Pb2SSe (space group No. 166) was studied in r²SCAN+rVV10, where its computed lowest direct band-gap energy E_dir equals 0.707 eV. Measurements on PbS0.5Se0.5 (alloy, Fm-3m) find a band gap of 0.33 eV (300 K).

Al2AsSb (space group P3m1) was studied in LDA (remark: without LO-TO splitting), where its highest optical phonon frequency at Γ equals 361 cm⁻¹.

nickel (Ni) (↑↓↑↓ spin stacking of (111) planes) was studied in optB88-vdW, where its magnetic moment per atom equals 0.00 μB per atom. Experiment gives Ni (Fm-3m) a saturation moment per atom of 0.6 μB (bulk).

Within PBEsol, ZnCdGa4O8 (space group No. 216) (under 5 GPa) is found to have a volume of 10.7 Å3/atom.

Mg2Mn2N (space group No. 123) ([100] axis strained uniaxially by +0.5%) was studied in PET-OMat-S (machine-learned potential) (remark: not the ground state), where its volume equals 14.2 Å3/atom.

Within RPBE, PbMg2Se3 (space group No. 164) is found to have a lowest zone-center optical phonon frequency (negative if imaginary) of 56.43 cm⁻¹.

Within PBE+D3, In5P4As (space group I-4m2) (remark: doubtful: it includes the strain energy of another functional's geometry) is found to have a formation enthalpy of -0.24 eV/atom.

Sn2GeSiO8 (space group No. 44) (-3.6% equibiaxial strain in (001)) was studied in HSE06@PBE, where its computed bandgap energy equals 3.45 eV.

Within PBEsol, VOTe (space group No. 31) is found to have a formation enthalpy of -1.24 eV/atom.

beta-Si3N4 (space group P63/m) (+0.5% uniaxial strain along [0001]) was studied in non-SCC DFTB (tight binding), where its energy relative to the unstrained structure equals 0.427 meV/atom and its uniaxial tensile stress (negative in compression) equals 2.627 GPa.

Within MACE-MPA-0 (machine-learned potential), HfMo2N3 (space group No. 187) is found to have a bulk modulus K of 326 GPa.

Within PBEsol0, Li2NaBi (space group No. 225) is found to have a computed bandgap energy of 1.53 eV.

Ba2FeTaO6 (space group P4/mmm) was studied in LDA, where its magnetic moment per atom equals 0.32 μB per atom.

B3BiAsSb (space group P3m1) was studied in PET-OMat-S (machine-learned potential), where its volume equals 17.8 Å3/atom.

Within PBE+U, 6H-CsFeF3 is found to have a maximum atom-resolved spin moment of 3.800 μ_B.

Within LAK, GeSn3 (space group C2/m) (at 2 GPa) is found to have a mean density of states in a window of roughly ±0.2 eV centred on E_F of 0.029 states/eV per atom.